Calculated properties

With PBEsol, we obtain for monoclinic Sr2Nb2O7 (C2/m, monoclinic) a Hill-averaged shear modulus GH of 23.36 GPa, a Young's modulus E in the Hill approximation of 64.15 GPa, a ν (Hill average) of 0.373, a polycrystalline longitudinal sound velocity of 5.332 km/s and an aggregate shear-wave velocity VS of 2.400 km/s.
Calculations on cinnabar CdTe (P3121) with PBEsol (remark: doubtful: the gap is so narrow that the bands may be crossed or inverted) yield a calculated energy band gap of 0.07 eV. Experiment gives CdTe (F-43m) a band gap of 1.44 eV (298 K).
With LDA, we obtain for tetragonal BaMn2Sb2 (I4/mmm, tetragonal) ([100] axis strained uniaxially by +3%) (remark: not the ground state) a near-Fermi-level density of states (DOS, window half-width ≈ 0.2 eV) of 1.046 states/eV per atom, a spin polarization near the Fermi level of -36.86 % and a maximum local spin moment of 3.173 μ_B. When unstrained BaMn2Sb2 (tetragonal ThCr2Si2-type, I4/mmm) is measured, the ordered moment is 3.83 μB (single crystal, for Mn, 6 K, single-crystal neutron diffraction).
Calculations on Cs2Al2P2S (C2/m) (-1% biaxial strain in the (001) plane) with r2SCAN (remark: without LO-TO splitting) yield a highest phonon wavenumber at q = 0 (without LO–TO splitting) of 448 cm-1.
Calculations on orthorhombic RhPt2Cu (Pmmm, orthorhombic) with HSE06 yield a heat of formation of -0.09 eV per atom.
Calculations on monoclinic In3Bi2 (C2/m, monoclinic) with HSE06 yield a calculated energy band gap of 0.00 eV.
Calculations on Ta3Sn (Pm-3n) (-2.4% biaxial strain in the (001) plane) with PBEsol yield a near-Fermi-level density of states (DOS, window half-width ≈ 0.2 eV) of 1.061 states/eV per atom, a strain energy of 21.89 meV/atom and an average in-plane stress (tensile positive) of -9.207 GPa.
With r2SCAN, we obtain for Mg3Pd2In (P4/mmm) a bulk resistivity at room temperature of 6.8 uOhm cm.